Simulation summary

crystal & space group & case & theory & remark & result & measured \\
\hline
Ba₂MgH₆ & P-3m1 & - & r²SCAN & - & volume 14.1 Å³/atom & - \\
Cs₃ScICl₅ & C2/c & - & r²SCAN+rVV10 & - & volume 35.0 Å³/atom & - \\
Cs₂NaRhI₆ & Fm-3m & - & r²SCAN+rVV10 & - & magnetic moment 0.00 μB/atom & - \\
tetragonal SrTiO₃ & - & - & DD-r²SCANH with spin-orbit coupling & - & calculated band gap 3.78 eV & band gap = 3.26 eV (perovskite, single crystal, 3 K, optical absorption) \\
NdNiAl₂ & Cmcm & (010) face & RPBE & on (010), nearest to Al & barrier to splitting gaseous N2 in RPBE 0.27 eV; barrier to splitting adsorbed N2 in RPBE 0.89 eV; transition-state energy for splitting N2 in RPBE 0.27 eV; energy of N2's fragments side by side in RPBE -1.55 eV & - \\
SrBr₂ & Pnma & - & r²SCAN+rVV10 & - & volume 34.1 Å³/atom & volume = 37.65 Å³/atom (diffraction) \\
crystal of WS₂ grown at anion share 0.75 and a temperature of 900 °C, with tantalum doping of 10^19.5 per cm³ & - & - & HSE06 defect energies in mass action & - & log10 of the holes per cm³ 18.26; supersaturation -0.736 eV & - \\
NV⁻ centre (cap: 3 × Ge) in (−2, −2, +1.2)%-strained 3C-SiC & - & - & ΔSCF r²SCAN with Berry-phase dipoles & - & Stark dipole along z 1.05 D & - \\
ThRu₃B₂ & P6/mmm & - & GGA-PBE & - & magnetic moment 0.00 μB/atom & - \\
KAlPH & P3m1 & (0001) surface & r²SCAN+rVV10 & - & surface energy 0.59 J/m2 & - \\
Na3TaBr2F6 & P-1 & - & r²SCAN+rVV10 & - & formation energy -2.88 eV/atom & - \\
LuTaO₄ & I4₁/a & (112) face, against: SiC & band alignment (HSE06, as a correction to r²SCAN) & - & barrier for electrons from cubic SiC by HSE06 1.68 eV; barrier for holes from cubic SiC by HSE06 2.13 eV; limiting barrier from cubic SiC by HSE06 1.68 eV & - \\